Calculated properties

NbW7 [Cmmm] by optB88-vdW → electronic density of states near the Fermi level (within about 0.2 eV) 0.429 states/eV per atom
tetragonal AgAuCu2Sn2 [I4mm], (100)-plane biaxial strain: +1% by GGA-PBE → computed VBM–CBM gap 0.00 eV
InGaPAs [P3m1], +3% biaxial strain in the (0001) plane, other dimensions held by r2SCAN+D3(BJ) → strain energy E_s 21.04 meV per atom, mean in-plane normal stress in the tension-positive convention 4.472 GPa
rhombohedral CdO6Sn2Zn [R3], (10-10)-plane biaxial strain: +0.75% by DFT-LDA → conduction-band effective mass 0.19 m0
cubic AgBr6Rb2Sc [Fm-3m], +4.5% biaxial (111) strain at constant perpendicular cell length by HSE06 hybrid DFT → computed lowest direct bandgap 4.099 eV
rhombohedral CoPd [R-3m], (10-10)-plane biaxial strain: +1.5% by GGA-PBEsol → V/N 13.0 Å^3/atom
trigonal ordered In0.5Al0.5Sb [P3m1] by GGA-PBEsol (remark: without LO-TO splitting) → highest optical phonon frequency at Γ 305 cm^-1
orthorhombic HgMg2STe3Zn [Pmm2], +1% biaxial (001) strain at constant perpendicular cell length by r2SCAN meta-GGA → mean nearest-neighbour (NN) spacing 2.612 Å, minimum first-shell coordination distance d_min of Zn 2.525 Å, maximum first-shell Zn–neighbour separation r_max 2.648 Å
orthorhombic ordered W0.5Mo0.5N [Pmma], uniaxially strained by +1% along [010] by SevenNet-l3i5 (machine-learned potential) → V/N 10.3 Å^3/atom
hexagonal LaSi3V [P6_3/mmc] by GGA-PBE → V/N 18.0 Å^3/atom
In2Al2GaP5 [C2] by PET-OMat-S (machine-learned potential) → min. optical phonon freq. at Γ (imag. as negative) 86.49 cm^-1
tetragonal PdRh [P4/mmm], -3.6% [110] uniaxial strain, lateral dimensions fixed by MACE-MPA-0 (machine-learned potential) (remark: without LO-TO splitting) → highest optical phonon frequency at Γ 210 cm^-1
Cu3PdN [Pm-3m] by GGA-PBE (remark: without LO-TO splitting) → highest optical phonon frequency at Γ 574 cm^-1
tetragonal Al4RhRu3 [P4/mmm], P4/mmm site ordering, fraction of unlike pairs = 33% by vdW-DF-cx (remark: doubtful: it includes the strain energy of another functional's geometry) → energy difference ΔE with respect to the Im-3m ordered configuration -3.101 meV per atom
tetragonal La2NiO6Sn [P4/mmm], pressure: 6 GPa by rev-vdW-DF2 → magnetization M 0.07 μ_B/atom
cubic strontium titanium oxide [Pm-3m] by DFT-LDA → V/N 11.5 Å^3/atom; vs experimental value: volume = 11.85 Å³/atom (diffraction)
orthorhombic ordered In0.5Ga0.5S [Pmn2_1], lattice parameters set to InGaSe2 values by GGA-PBEsol → static dielectric constant 17.1
rhombohedral Ag2NiO8V3 [R-3m] by PBE+U → formation energy -1.77 eV/atom
NbS2 [P63/mmc], at 8 GPa by GGA-PBEsol → electronic density of states near the Fermi level (within about 0.2 eV) 0.831 states/eV per atom
monoclinic Hf2O8TaTi [P2] by CHGNet 0.3.0 (machine-learned potential) (remark: without LO-TO splitting) → highest optical phonon frequency at Γ 694 cm^-1
β-YDS by HSE06@PBE → computed lowest direct bandgap 6.644 eV
chalcopyrite AgGaS2 [I-42d], +3% biaxial strain in the (001) plane by GGA-PBE (remark: doubtful) → computed VBM–CBM gap 0.85 eV; vs experimental value: unstrained AgGaS2 (I-42d): band gap = 2.7 eV
Mg6CdFeO8 [P4/mmm], +1% biaxial strain in the (001) plane by GGA-PBE → computed VBM–CBM gap 0.00 eV
tetragonal La2NiSb4Zn [P-4m2], (110)-plane biaxial strain: -2.4% by GGA-PBEsol → strain along the (110) plane normal 1.910 %